Compound	Symmetry	Case	Method	Result	measured
Ce2NiCu intermetallic	Fm-3m	-	DFT-r2SCAN	maximum magnetic moment on an individual atom 0.83 μB; net magnetization 0.00 T; abs(P(E_F)) 0.0 %; energetic preference for ferromagnetism over the lowest-lying alternative ordering -13 meV per magnetic atom	-
CdBe15S16 (cadmium beryllium sulfide)	I-43m	-	DFT-r2SCAN	ΔH_f -1.18 eV per atom	-
TlAsO3	R-3	-	DD-RSH-CAM	calculated fundamental gap at the DD-RSH-CAM level 4.07 eV	-
GeTe	R-3m	-	r2SCAN+rVV10	magnetization M 0.00 μB per atom	-
LaCu2 intermetallic	P6/mmm	H at an interstitial site	DFT-r2SCAN	binding energy of an extra hydrogen atom to the host lattice 0.30 eV; relaxation volume Ω_rel of an interstitial hydrogen atom 2.7 Å^3; net cell magnetic moment change ΔM for one added H atom 0.00 μB	-
B1 AlN	-	-	r2SCAN+rVV10	magnetization M 0.00 μB per atom	-
YIr2Si2 (yttrium iridium silicide)	P4/nmm	compare: structure	RPBE	RPBE band gap 0.00 eV	band gap = 0 eV (a metal, no gap)
NaVO2(OH)2	Fdd2	compare: mixture	LDA against the same mixture	E(compound) − E(competing-phase mixture) in DFT-LDA 8 meV atom⁻¹	-
threefold vacancy beside Sc and Sr in HfO2 at Δμ(O) = −1 eV	-	-	our DFT code (r2SCAN, Freysoldt)	thermal ionization energy of the first trapped electron 0.634 eV; relaxation energy E_rel of the first electron 1.06 eV; binding energy 2.95 eV	-
hole polaron in rutile-type SnO2 strained by +1% and −2%	-	-	HSE with exact exchange tuned to Koopmans' condition for each design	self-trapping energy 0.273 eV; hopping energy barrier ΔE_hop 0.352 eV; optical trap depth E_opt 1.70 eV; residual energy after hole removal 0.000 eV	-
trirutile MgSb2O6	-	-	DFT-HSE06	calculated band gap 3.27 eV	band gap = 4.05 eV (powder, UV-vis diffuse reflectance)
γ-Ga	Cmcm	(130) surface	DFT-r2SCAN	surface energy 0.63 J/m²	Ga (Cmce): mean surface energy = 0.77 J/m² (293 K)
tetragonal BiOI	P4/nmm	-	vdW-DF3-opt2	volume 24.6 A^3/atom	volume = 24.34 Å³/atom (295 K, diffraction)
Sr2PdPt intermetallic	Fm-3m	(211) face	DFT-PBE	surface energy 0.66 J/m²	-
Sc2SnC MAX phase	-	-	DFT-r2SCAN	volume 18.2 A^3/atom	-
polycrystalline Cu containing 0.15% Y (grain size 90 nm, Σ5(310) boundaries)	-	-	VASP (PBEsol) with Borisov's relation	solvent diffusion activation energy in the segregant-covered boundary 1.83 eV; solute remaining in the grains 0.025 at%; segregation energy (E_segr) -2.13 eV; log10 lifetime (h) 6.43	-